Calculated properties

crystal; symmetry; theory; energy of formation [eV per atom]; experiment
KGaO2 (potassium metagallate); Ima2; DFT-r2SCAN; -2.02; -
Mg2InO2(BO3); Pbam; DFT-r2SCAN; -2.60; -
Pb4GeS5; P1; DFT-HSE06; -0.48; -
1T-SiTe2; P-3m1; r2SCAN+rVV10; 0.04; -
HoPd4Ge3; P4/mmm; DFT-r2SCAN; -0.67; -
ScCuZnGa; F-43m; DFT-r2SCAN; -0.33; -
BaPoO3; Imma; DFT-HSE06; -1.76; -
Cs2Te3; Immm; r2SCAN+rVV10; -0.92; -
ThTi2O6 (thorium titanate); P-31m; r2SCAN+rVV10; -3.65; ThTi2O6 (C2/m): formation enthalpy -3097 kJ/mol (298 K, oxide melt drop solution calorimetry)
Li2SnO2; C2/c; r2SCAN+rVV10; -1.83; -
BaCuBiAs; I4/mmm; r2SCAN+rVV10; -0.66; -
LiTi2Si2; P4/mbm; DFT-r2SCAN; -0.49; -
weberite-type Y3TaO7; C2221; DFT-r2SCAN; -3.71; -
Li2HF; P-3m1; DFT-r2SCAN; -1.79; -
La2O3 (lanthanum sesquioxide); Cmc21; DFT-r2SCAN; -3.66; La2O3 (A-type hexagonal, P-3m1): formation enthalpy -1793.7 kJ/mol, or -3.7181 eV/atom
ScBeSi; P63/mmc; DFT-r2SCAN; -0.63; -
In3SeBr3; Pmc21; r2SCAN+rVV10; -0.74; -
NaScTi2O6; Pc; DFT-r2SCAN; -3.27; -
TlPaO4; I41/a; DFT-r2SCAN; -2.55; -
CsSb4F13; I-4; DFT-r2SCAN; -2.59; -
Pt4Zn2Si; P4/mmm; DFT-r2SCAN; -0.65; -
K4SbTe7; P-4m2; r2SCAN+rVV10; -0.62; -
Ba2Bi2O5; Pbam; DFT-r2SCAN; -2.07; -
K2NaGaP2; Ibam; vdW-DF3-opt2; -0.50; -
BaF2 (barium difluoride); P-3m1; r2SCAN+rVV10; -3.99; BaF2 (Fm-3m): formation enthalpy -1215 kJ/mol (single crystal, 298 K)
RbNaBr2; R-3m; r2SCAN+rVV10; -1.86; -
SrCa2Cu2N3; I4/mmm; DFT-r2SCAN; -0.62; -
NbGeAs; P4/nmm; r2SCAN+rVV10; -0.54; -
Ti6Cu8Be15; Fm-3m; DFT-r2SCAN; -0.26; -
LaAlN2; I-42d; DFT-r2SCAN; -1.43; -
RbGaF4; Cmcm; r2SCAN+rVV10; -3.04; -
RbK7ZnSn; P3m1; DFT-r2SCAN; -0.06; -